compound	space group	method	result	observed
BeSO4	I-4	vdW-DF3-opt2	ΔEf -1.94 eV per atom	formation enthalpy = -286 kcal/mol (298 K)
Ba2In2Se5	Pbca, orthorhombic	DFT (PBEsol)	volume 30.1 A^3/atom	volume = 30.57 Å³/atom (diffraction)
D03 Mn3Si	-	DFT-LDA	a-axis length 5.492 Å	a = 5.715 Å (diffraction)
Bi4Ge3O12	I-43d, cubic	DFT (PBE)	stiffness matrix element C33 100 GPa; stiffness matrix element C44 38.3 GPa; stiffness matrix element C66 38.3 GPa	C44 = 43.6 GPa (single crystal, 298 K)